AsS (arsenic monosulfide) (P2$_1$2$_1$2$_1$, no. 19) was studied in r2SCAN+rVV10, where its band-gap shift per unit pressure equals -130 meV/GPa, its calculated V(dE_g/dV) equals 1.13 eV, its calculated dE_g^dir/d ln V equals 0.75 eV and its bulk modulus (K) equals 8.7 GPa. In experiments on AsS (P21/c), the bulk modulus is 10.5 GPa (single crystal, hydrostatic single-crystal X-ray diffraction to 5.4 GPa).